PBE+SOC predicts that EuH2 [Fm-3m] has a calculated energy gap of 0.00 eV. In the lab, EuH2 (Pnma) shows a band gap of 1.85 eV (optical absorption).
GGA-PBEsol gives InAlN₂ (indium aluminum nitride) [P3m1, #156] (+0.8% biaxial strain in the (0001) plane) a calculated energy gap of 0.96 eV. Experiment gives Al0.5In0.5N (alloy, wurtzite, P63mc) an optical gap of 2.56 eV (film, sputtered on sapphire, degenerate n-type 10^20-10^21 cm-3, Burstein-Moss shifted).
HSE06@PBE gives smithsonite (ZnCO₃) [R-3c, #167] a calculated energy gap of 5.84 eV.
PBE+SOC predicts that simple cubic Bi [Pm-3m, #221] has a calculated energy gap of 0.00 eV. Measurements on Bi (phase not stated) find a band gap of 0.8 eV (monolayer, planar honeycomb bonded to SiC(0001), topologically nontrivial gap).